Simulation summary

According to r2SCAN, Sc2AsTe (R3m) has a resistivity times mean free path, ρλ (in the basal plane) of 16.16 10⁻¹⁶ Ω m² and a resistivity times mean free path, ρλ (along c) of 71.16 10⁻¹⁶ Ω m².
According to HISS, VPd2Pt (P4/mmm) has a density of states within about 0.2 eV of the Fermi level of 0.392 states/eV per atom, a spin polarisation near the Fermi level of 12.70 % and a largest spin moment on one atom of 1.917 μB.
According to PBEsol, TiVCo2As2 (P-4m2) has a bulk modulus of 183 GPa.
According to TM, orthorhombic AgCNS ((001) biaxial strain, ε = -1%) (remark: doubtful: it relaxed to a cell whose proportions differ from the given one's by over 8%) has a volume of 18 Å³ per atom. Experiment gives unstrained AgCNS (Pnnm) a volume of 20.16 Å³/atom (diffraction).